Calculated properties

Formula  Space group  System  Functional  Remark  Result  measured
tetragonal intermetallic Ti$_{5}$WRu$_{4}$  P4/mmm  on the lattice of V5WRu4  LDA  -  near-Fermi-level density of states (DOS, window half-width ≈ 0.2 eV) 0.510 states/eV per atom  -
Ti3MoAl2  P4/mmm  at 8 GPa  r2SCAN  -  lattice parameter a 3.174 angstrom; unit-cell edge length c 9.076 angstrom; density 5.332 g/cm^3; average nearest-neighbour interatomic distance 2.694 angstrom; minimum first-shell distance around Mo 2.662 angstrom; distance from Mo to its farthest first-shell neighbor 3.174 angstrom  -
Hf2Zr2Se7Te  Cm  -  HSE06+D3(BJ)  -  calculated band gap 0.18 eV  -
orthorhombic C$_{6}$H$_{6}$O$_{7}$  P2$_{1}$2$_{1}$2$_{1}$  at 1.5 GPa  r2SCAN+D3(BJ)  -  lattice parameter a 6.111 angstrom; b-axis lattice constant 8.166 angstrom; unit-cell edge length c 13.13 angstrom; density 1.927 g/cm^3; average nearest-neighbour interatomic distance 1.129 angstrom; minimum first-shell distance around O 0.986 angstrom  C6H6O7 (P212121): a = 6.266, b = 8.659, c = 13.504 Å (292 K, diffraction, on the paper's own axes)
tetragonal MgCoNi$_{2}$B (magnesium cobalt nickel boride)  P4/mmm  -  PBEsol  -  volume per atom 11.0 Å3/atom  -
trigonal Cd$_{2}$Mg$_{6}$S$_{5}$Te$_{3}$  P3m1  +0.5% biaxial strain in the (0001) plane  r2SCAN+rVV10  -  average electron effective mass 0.28 m_0  -
monoclinic Cu$_{3}$AsCl$_{3}$  Pm  -  PET-OMAD-S (machine-learned potential)  -  wavenumber of the lowest-lying optical phonon at the Brillouin zone centre (negative if imaginary) 42.31 cm-1  -
Co6Ag  C2/m  -  MACE-MPA-0 (machine-learned potential)  -  wavenumber of the lowest-lying optical phonon at the Brillouin zone centre (negative if imaginary) 96.40 cm-1  -
cubic PbIn$_{2}$O$_{4}$ (lead indium oxide)  Fd$\bar{3}$m  -  HSE06  -  density 7.794 g/cm^3; average nearest-neighbour interatomic distance 2.230 angstrom; lattice parameter a 9.486 angstrom; mean distance d$_{avg}$ of the 4 nearest atoms from the Pb site 2.361 angstrom  -
MgCdZn2O4  R3m  +1% biaxial strain in the (11-20) plane  PBEsol  -  harmonic mean of the directional hole effective masses 0.427 m_0; strain energy 1.439 meV atom⁻¹; average in-plane stress (tensile positive) 1.963 GPa  -
monoclinic intermetallic SrNiCuAu  Pm  -0.5% biaxial strain in the (100) plane  HLE17  -  near-Fermi-level density of states (DOS, window half-width ≈ 0.2 eV) 0.418 states/eV per atom  -
monoclinic Ga$_{2}$AlBN$_{4}$  Pm  -  r2SCAN  -  lattice parameter a 4.879 angstrom; b-axis lattice constant 3.025 angstrom; unit-cell edge length c 5.265 angstrom; density 4.985 g/cm^3; average nearest-neighbour interatomic distance 1.744 angstrom; angle β between the conventional lattice vectors a and c 90.64 °  -
Ag$_{2}$Rb$_{5}$KBr$_{4}$  No. 12  -  PBEsol  -  volume per atom 40.9 Å3/atom  -
GeZrF6  Cmme  -  HLE16  doubtful  average electron effective mass 9.03 m_0  -
monoclinic intermetallic CrPb  P2$_{1}$  -  MACE-MPA-0 (machine-learned potential)  doubtful  volume per atom 22.0 Å3/atom  -
Ti3AlC2  P63/mmc  -2% biaxial strain in the (11-20) plane  PET-MAD-S 1.6 (machine-learned potential)  -  volume per atom 12.4 Å3/atom  -
orthorhombic intermetallic VCrRh$_{10}$  Imm2  -  PBEsol  -  near-Fermi-level density of states (DOS, window half-width ≈ 0.4 eV) 1.127 states/eV per atom  -
tetragonal intermetallic CrRh$_{2}$In  I4/mmm  -  rSCAN  -  near-Fermi-level density of states (DOS, window half-width ≈ 0.4 eV) 0.711 states/eV per atom; largest local magnetic moment (spin contribution) 2.800 μ_B  -
LuAlCl6  C2  -  HSE06+D3  -  mean distance d$_{avg}$ of the 6 nearest atoms from the Lu site 2.594 angstrom  -
tetragonal intermetallic MoPt$_{5}$Cu$_{4}$  P4/mmm  -  PBEsol  -  bulk modulus B 236 GPa  -
trigonal intermetallic Mn$_{2}$Co$_{3}$Sn  P$\bar{3}$m1  -  PBEsol+SOC  -  net spin moment 1.50 Bohr magnetons per atom  -
VAu6Ni  P4/mmm  -  PBEsol  -  volume per atom 16.2 Å3/atom  -
orthorhombic Hf$_{3}$Zr$_{3}$Ta$_{2}$N$_{2}$ (hafnium zirconium tantalum nitride)  Fmmm  -  HISS  -  volume per atom 17.8 Å3/atom  -
Y4AuHg  P4/mmm  -  HSE06  doubtful: it includes the strain energy of another functional's geometry  enthalpy of formation -0.45 eV per atom  -
cubic intermetallic MnCu$_{2}$Ga  F$\bar{4}$3m  -  PBEsol  -  relative energy E$_{rel}$ (reference: Fm$\bar{3}$m structure) 9.33 meV atom⁻¹; Poisson's ratio (Hill) 0.386  -
rhombohedral Sn$_{6}$H$_{12}$N$_{3}$OP  R3m  -  r2SCAN+D3(BJ)  -  average electron effective mass 0.77 m_0  -
tetragonal intermetallic TaNbPd  P4/nmm  -4.5% biaxial strain in the (001) plane, other dimensions held  PET-OMat-S (machine-learned potential)  -  strain energy 103.7 meV atom⁻¹; average in-plane stress (tensile positive) -23.90 GPa  -
monoclinic C$_{6}$H$_{7}$NSe$_{3}$  P2$_{1}$/m  -  SG4  -  calculated band gap 0.91 eV  -
tetragonal CoNiAs (cobalt nickel arsenide)  P4/nmm  -  LDA  -  near-Fermi-level density of states (DOS, window half-width ≈ 0.2 eV) 0.321 states/eV per atom  -
monoclinic intermetallic Pd$_{2}$AgSn$_{6}$  C2/m  -  r2SCAN  -  near-Fermi-level density of states (DOS, window half-width ≈ 0.2 eV) 0.365 states/eV per atom  -
tetragonal CH$_{4}$As$_{2}$O  P$\bar{4}$2$_{1}$m  at 3 GPa  optB88-vdW  -  harmonic mean of the directional hole effective masses 1.214 m_0  -
trigonal Cd$_{3}$Hg$_{3}$S$_{4}$Te$_{2}$  P3m1  -  Stillinger-Weber (force field)  without LO-TO splitting  highest-frequency Γ mode without LO–TO splitting 363 cm-1  -